Simulation summary

Task: estimate the AM05 result for BiVSe4 in P-6m2 (+1% biaxial strain in the (0001) plane).
Answer: N(E) within ~0.2 eV of EF 0.581 states/eV per atom, spin polarisation in the vicinity of the Fermi level -16.70 % and maximum local spin moment 1.006 μB

Task: estimate the PBE result for gallium antimonide (GaSb) in R-3m (remark: doubtful).
Answer: N(E) within ~0.2 eV of EF 0.032 states/eV per atom

Task: estimate the PBE result for GeHfN8Si4 in F-43m.
Answer: hole effective mass (harmonic mean over directions) 1.331 m_e

Q: What does PBEsol give for Au5Ag6In3 in P3m1 (-0.75% biaxial strain in the (0001) plane) (remark: doubtful)?
A: The ΔE vs. the undeformed cell is 0.697 meV/atom.

Task: estimate the MS2 result for inverse Heusler Fe2NiSi.
Answer: N(E) within ~0.2 eV of EF 0.520 states/eV per atom, average vF 4.430 10⁵ m/s, spin polarisation in the vicinity of the Fermi level -23.07 % and maximum local spin moment 2.643 μB

Task: estimate the PET-MAD-S 1.6+D3(BJ) (machine-learned potential) result for In2SeTe in R3m.
Answer: V/N 32.2 A^3/atom

Task: estimate the vdW-DF result for Ag2Mg in Fd-3m (on the lattice of MgCu2).
Answer: N(E) within ~0.2 eV of EF 0.394 states/eV per atom

Q: What does PBEsol give for F4FeKNa in I4mm (-2% uniaxial strain along [001])?
A: The lattice parameter a is 4.156 Å, the c lattice constant is 11.85 Å, the density is 3.146 g cm⁻³, the mean nearest-neighbour distance is 2.098 Å, the shortest bond length from K to its first coordination sphere is 2.392 Å and the longest K bond length in the first coordination shell is 2.961 Å.

Q: What does HSE06@PBE give for NaCl-type barium selenide?
A: The calculated energy band gap is 2.74 eV.
Measurements on it find a band gap of 3.42 eV (NaCl type, single crystal, 2 K, indirect, X conduction band to Γ valence band).

Task: estimate the r2SCAN result for NbSi2Ti in Immm.
Answer: N(E) within ~0.2 eV of EF 0.438 states/eV per atom and average vF 5.617 10⁵ m/s

Q: What does LDA give for O6RuSr2Zr in I4/m?
A: The N(E) within ~0.2 eV of EF is 0.313 states/eV per atom, the spin polarisation in the vicinity of the Fermi level is -65.46 % and the maximum local spin moment is 1.384 μB.

Q: What does r2SCAN give for BaCuNiF7 in C2?
A: The net magnetic moment μ is 0.00 μ_B/atom.

Task: estimate the PBEsol result for B11 AgTi (+1.5% uniaxial strain along [100]) (remark: without LO-TO splitting).
Answer: highest optical phonon frequency at Γ 301 cm⁻¹

Task: estimate the HSEsol result for BrClTl2 in P4mm.
Answer: calculated energy band gap 2.66 eV

Task: estimate the MACE-MPA-0 (machine-learned potential) result for SnVSe4 in Pc.
Answer: bulk modulus B 30 GPa

Q: What does RPBE give for ScNi2 in Fd-3m?
A: The calculated energy band gap is 0.00 eV.

Q: What does PBEsol give for Ga3P2As in P3m1?
A: The formation energy per atom is -0.37 eV/atom.

Task: estimate the PBEsol result for Sb4N3F3 in C2/m (remark: doubtful).
Answer: lattice parameter a 12.58 Å

Q: What does revTPSS give for hexagonal manganese antimonide (on the lattice of MnBi)?
A: The N(E) within ~0.2 eV of EF is 0.471 states/eV per atom, the spin polarisation in the vicinity of the Fermi level is 6.33 % and the maximum local spin moment is 3.562 μB.
In the lab, unstrained MnSb (NiAs type, P63/mmc) shows an ordered moment of 3.3 μB (powder, for Mn, 293 K, magnetic form factor extrapolated to zero scattering vector, neutron diffraction).

Task: estimate the LDA result for BiGe2Sb3Te8 in R3m.
Answer: N(E) within ~0.4 eV of EF 0.404 states/eV per atom

Task: estimate the PBE result for AuI4Li3 in I4/mmm (remark: without LO-TO splitting).
Answer: highest optical phonon frequency at Γ 176 cm⁻¹

Task: estimate the r2SCAN result for TiAu in Pm-3m (on the lattice of TiZn).
Answer: N(E) within ~0.2 eV of EF 0.762 states/eV per atom, average vF 3.662 10⁵ m/s, spin polarisation in the vicinity of the Fermi level 16.23 %, GH 43.85 GPa, Hill Young's modulus EH 124.5 GPa and stiffness matrix element C11 268.3 GPa

Q: What does PBE give for F8GaK4Li in C2/m?
A: The formation energy per atom is -2.78 eV/atom.

Task: estimate the PBEsol result for B2 AuZn in Pm-3m (at 4 GPa).
Answer: V/N 14.9 A^3/atom
When AuZn (Pm-3m) at ambient pressure is measured, the volume is 16.23 Å³/atom (diffraction).

Task: estimate the PBE+D3(BJ) result for Ga3InSSe3 in P3m1.
Answer: bulk modulus B 31 GPa

Task: estimate the PBE+U result for EuMn2C2 in Fddd.
Answer: lattice parameter a 6.108 Å, lattice parameter b 8.631 Å and c lattice constant 9.241 Å

Q: What does MACE-MPA-0 (machine-learned potential) give for YLuZr2O7 in Imma (remark: without LO-TO splitting)?
A: The highest optical phonon frequency at Γ is 756 cm⁻¹.

Q: What does rev-vdW-DF2 give for FeSe2Zn in P-4m2 (+2% uniaxial strain along [001], other dimensions held)?
A: The maximum local spin moment is 2.844 μB, the ΔE vs. the undeformed cell is 0.584 meV/atom and the uniaxial stress (tension positive) is 0.500 GPa.

Q: What does PBE give for MoN3Zr2 in P-3m1?
A: The N(E) within ~0.2 eV of EF is 0.498 states/eV per atom.

Q: What does PBE give for O8SiTiZr2 in I-4m2?
A: The lattice parameter a is 6.769 Å, the c lattice constant is 6.225 Å, the density is 4.498 g cm⁻³ and the mean nearest-neighbour distance is 1.797 Å.

Task: estimate the r2SCAN+D3(BJ) result for NbReS8W2 in Pmm2 (-2.4% biaxial strain in the (010) plane) (remark: doubtful).
Answer: ΔE vs. the undeformed cell 18.30 meV/atom

Q: What does HSE06 give for BeGeN2 in P-6m2?
A: The calculated energy band gap is 0.00 eV.
In the lab, BeGeN2 (Pmc21) shows a band gap of 4.9 eV (powder, diffuse reflectance).